| Crystal | Space group | Functional | Volume [Å3/atom] | expt. |
|---|---|---|---|---|
| Ta3SiS6 | P63/mcm, no. 193 | r²SCAN | 18.7 | - |
| C6H5CuOS | P212121 | r2SCAN+rVV10 | 10.1 | volume 10.59 Å³/atom (diffraction) |
| Tl3PuF7 | Cm | r²SCAN | 20.2 | - |
| Sr2MgAsP | Cmc21, no. 36 | r2SCAN+rVV10 | 27.6 | - |
| NbNiSe3 | P21/m, no. 11 | r2SCAN+rVV10 | 21.4 | - |
| SnNb3Se6 | P63/mcm, no. 193 | r²SCAN | 24.1 | - |
| HgAsP | P-1, no. 2 | r2SCAN+rVV10 | 22.6 | - |
| KLaPuBr6 | P-31c, no. 163 | r2SCAN+rVV10 | 38.0 | - |